Computed values

According to DFT (r2SCAN), Zr6IrSb2 (space group P-62m) (-1.2% biaxial strain in the (0001) plane) has a strain normal to the (0001) plane of 1.179 %.
According to SCAN+rVV10, CuMn2Ge (space group P4/mmm) (up-up-down-down antiferromagnetic order) has a largest spin moment on one atom of 3.269 μB.
At the DFT (r2SCAN) level, Ta2TiGe6 (space group C222) (ε_[001] = +2.4%, uniaxial) shows a lattice constant a of 4.918 Å, a lattice constant b of 8.531 Å, a lattice constant c of 6.928 Å, a density of 9.661 g/cm³, a mean distance to the nearest neighbour of 2.700 Å and a shortest distance from Ge to its first shell of neighbours of 2.692 Å.
According to MGGAC, Fe5NbHf4 (space group P4/mmm) (alternating spin-up and spin-down (110) planes) has a density of states within about 0.4 eV of the Fermi level of 0.474 states/eV per atom and a largest spin moment on one atom of 1.016 μB.
At the SevenNet-l3i5 (machine-learned potential) level, La2PdAgO6 (space group R-3) shows an elastic constant C11 of 146.1 GPa, an elastic constant C12 of 106.7 GPa, an elastic constant C13 of 57.64 GPa, an elastic constant C33 of 109.9 GPa and an elastic constant C44 of 6.92 GPa.
According to rVV10, C16H10ZnN4O2 (space group P-1) (P = 1 GPa) (remark: doubtful) has an electron effective mass of 4.98 electron masses.
At the hybrid DFT (HSE06) level, Al5CuFeLa (space group Imm2) (remark: without LO-TO splitting) shows a highest zone-center phonon of 447 cm⁻¹.
At the hybrid DFT (HSE06) level, Sr2ZrHfO6 (space group P21/c) shows a calculated smallest direct gap of 5.557 eV.
At the DFT (PBEsol) level, Bi2GaIn (space group R3m) (lattice parameters set to InGaSb2 values) shows a density of states within about 0.4 eV of the Fermi level of 0.116 states/eV per atom.
At the hybrid DFT (HSE06) level, SrMgSSe (space group R3m) shows a calculated band gap of 3.4 eV.
According to hybrid DFT (HSE06), AgPd4La (space group F-43m) has a formation energy of -0.7 eV per atom.
According to optPBE-vdW, TiMnSe4 (space group C2/m) has a density of states within about 0.2 eV of the Fermi level of 0.381 states/eV per atom, a spin polarisation near the Fermi level of -10.59 % and a largest spin moment on one atom of 2.861 μB.
According to DFT (PBEsol), MgCa3Ge4O12 (space group Pm) has a mean distance from the Mg site to its 10 nearest neighbours of 2.477 Å.
According to PET-OMat-S (machine-learned potential), HfRhCuZn (space group I-4m2) has a lowest optical phonon at the zone centre (negative if imaginary) of 109.9 cm⁻¹.
According to SevenNet-l3i5 (machine-learned potential), Ag3SCl2 (space group Immm) (remark: doubtful: it relaxed to a cell whose proportions differ from the given one's by over 8%; without LO-TO splitting) has a highest zone-center phonon of 198 cm⁻¹.
According to DFT (PBEsol), double perovskite CoFeLa2O6 (space group R-3) has a magnetic moment of 0.5 μB per atom.
At the DFT (r2SCAN) level, Sr4CaO5 (space group C2/m) shows a formation energy of -3.0 eV per atom.
According to DFT (r2SCAN), Ir2PtCoGe2Si6 (space group Pm) (-2% biaxial strain parallel to (001)) has a density of states within about 0.4 eV of the Fermi level of 0.266 states/eV per atom, an energy relative to the unstrained cell of 5.107 meV/atom and a mean in-plane stress, positive in tension of -2.793 GPa.
According to hybrid DFT (HSE06), ZnCoTa2 (space group P4/mmm) has a density of states within about 0.2 eV of the Fermi level of 0.621 states/eV per atom, a mean Fermi velocity of 4.705 10⁵ m/s, a shear modulus (Hill average) of 72.47 GPa, a Young's modulus (Hill average) of 192.4 GPa, an elastic constant C11 of 304.4 GPa and an elastic constant C12 of 163.4 GPa.
At the DFT (r2SCAN) level, B2NAs (space group P3m1) shows a calculated band gap of 0.0 eV.
According to rMS-RPBEl, SnAlTe3 (space group P-31m) (lattice parameters set to AlGeTe3 values) has a hole mass (harmonic mean over directions) of 0.444 m_e.
At the vdW-DF-C09 level, MoSn2Se2Te4 (space group P3m1) shows a calculated band gap of 0.0 eV.
At the HSE06+D3 level, C6H6AlIO2 (space group P-1) shows a lattice constant a of 5.278 Å, a lattice constant b of 7.699 Å, a lattice constant c of 10.24 Å, a density of 2.196 g/cm³ and a mean distance to the nearest neighbour of 1.200 Å.
At the WC level, Al2Ru (space group I4/mmm) (ε_[110] = -2%, uniaxial) shows an energy relative to the unstrained cell of 5.387 meV/atom and a uniaxial stress, positive in tension of -6.288 GPa.
According to WC, MoAsF6 (space group R-3) has a largest spin moment on one atom of 1.679 μB.
According to hybrid DFT (HSE06), ScAsS4 (space group I-4) (remark: doubtful: it relaxed to a cell whose proportions differ from the given one's by over 8%) has a lowest optical phonon at the zone centre (negative if imaginary) of 68.71 cm⁻¹.
According to HISS, Pt10Mn2AsP (space group I4/mmm) (alternating spin-up and spin-down (101) planes) has a calculated band gap of 0.0 eV.
In experiments on V2MoO8 (Cmm2), the volume is 13.18 Å³/atom (diffraction). According to PET-OMAD-S (machine-learned potential), V2MoO8 (space group C2/m) has a volume of 12 Å³ per atom.
At the DFT (PBEsol) level, BaScO6I (space group P312) (remark: doubtful) shows a hole mass (harmonic mean over directions) of 1.527 m_e.
According to HSE06@PBE, ZnMg3O4 (space group Pmmm) has a calculated band gap of 4.9 eV.
At the DFT (r2SCAN) level, In3Ir4Fe (space group P4/mmm) shows a magnetic moment of 0.6 μB per atom.
According to M05-2X, La2CrAlO6 (space group P4/mmm) (on the lattice of Ac2CrAlO6) has a largest spin moment on one atom of 2.827 μB.